compound	symmetry	case	experimental value	theory	remark	result
A15 Ta₃Sn	-	point defect In_Ta, 1 in 24	-	r2SCAN+SOC	-	density of states within about 0.4 eV of the Fermi energy 0.741 states/eV per atom
monoclinic In₅Al₃PSb₇	Pm, monoclinic	point defect Sn_Sb (site 4 of 7), 1 in 14	-	HSE06 hybrid DFT	doubtful: it includes the strain energy of another functional's geometry	substitutional energy 1.20 eV
SrReO3	C2/m	(100) surface, 12.3 Å film	-	HSE06 hybrid DFT	doubtful: it includes the strain energy of another functional's geometry	E_surf 0.45 J m-2
tetragonal V₂In	I4/mmm, tetragonal	-	-	HSE12s	-	density of states within about 0.2 eV of the Fermi energy 0.453 states/eV per atom; average Fermi velocity 5.371 10⁵ m/s
monoclinic InGaAlP₃	Pm, monoclinic	point defect Pb_Ga (site 1 of 2), 1 in 4	-	vdW-DF-cx	doubtful	net magnetic moment of the simulation cell (spin only) 0.237 Bohr magnetons; largest local spin magnetic moment μ_spin 0.048 Bohr magnetons
monoclinic InAl₃P₄	Cm, monoclinic	neutral point defect Inᵢ, 48-atom cell	-	HSE06 hybrid DFT	-	calculated largest gap near EF 1.397 eV; calculated E_LUMO − E_HOMO 0.000 eV
rhombohedral Ta₂V₃Ni	R3̄m, rhombohedral	neutral point defect Va_Ni, 24-atom cell, from the pure elements	-	GGA-PBEsol	-	E_form 3.29 eV
hexagonal Hf₃Ir₂Au₃	P6̄2m, hexagonal	neutral point defect Hf_Ir, 24-atom cell, from the pure elements	-	r2SCAN+D3(BJ)	doubtful	E_form 3.64 eV
monoclinic GaTaO₄ (gallium orthotantalate)	C2/m, monoclinic	-	GaTaO4 (P2/c): band gap = 4.61 eV (powder, diffuse reflectance)	HSE12s	-	calculated band gap 5.63 eV
rhombohedral NaYTl₂Cl₆ (112̄0)	R3̄, rhombohedral	7.5 Å film	-	HSE06 hybrid DFT	-	calculated lowest direct bandgap 5.120 eV
orthorhombic VAlF₅ (001)	Immm, orthorhombic	11.3 Å film	-	r2SCAN+D3(BJ)-ATM	-	largest local spin magnetic moment μ_spin 2.412 Bohr magnetons
orthorhombic In₅Ga₂Sb₇	F222, orthorhombic	point defect Cd_In (site 2 of 3), 10% Cd	-	MS1	doubtful: the cells may differ in a second way, such as a distortion that only some of them made, so their differences needn't come from the stated change	density of states within about 0.4 eV of the Fermi energy 0.425 states/eV per atom